{"formula": "K3Fe2Br2Cl7", "sg": "No. 12", "xc": "r²SCAN+U+rVV10", "volume per atom [Å3/atom]": 26}
{"formula": "Li2Co5O8", "sg": "C2/m", "xc": "r²SCAN+U", "volume per atom [Å3/atom]": 9}
{"formula": "TiV2H6", "sg": "No. 139", "xc": "r²SCAN", "volume per atom [Å3/atom]": 6}
{"formula": "Na2Li3Mn3O8", "sg": "No. 10", "xc": "r²SCAN+U", "volume per atom [Å3/atom]": 10}
{"formula": "FeNi3", "sg": "P63/mmc", "xc": "r²SCAN", "volume per atom [Å3/atom]": 11, "expt.": "FeNi3 (Pm-3m): volume = 11.14 Å³/atom (diffraction)"}
{"formula": "BePO3F", "sg": "No. 4", "xc": "r²SCAN+rVV10", "volume per atom [Å3/atom]": 11}
{"formula": "KCr2F6", "sg": "Cmcm", "xc": "r²SCAN", "volume per atom [Å3/atom]": 14}
{"formula": "Tl2SnS3", "sg": "No. 12", "xc": "r²SCAN+rVV10", "volume per atom [Å3/atom]": 27, "expt.": "volume = 27.15 Å³/atom (diffraction)"}
{"formula": "Fe3O4", "sg": "No. 12", "xc": "r²SCAN+U", "volume per atom [Å3/atom]": 11, "expt.": "Fe3O4 (Fd-3m): volume = 10.56 Å³/atom (diffraction)"}
{"formula": "V2Si", "sg": "No. 140", "xc": "PBE", "volume per atom [Å3/atom]": 13}
{"formula": "S2Cl2·H2O", "sg": "P21", "xc": "r²SCAN+D4", "volume per atom [Å3/atom]": 20}
{"formula": "glaserite-type Rb3Lu(PO4)2", "xc": "HSEsol", "volume per atom [Å3/atom]": 16}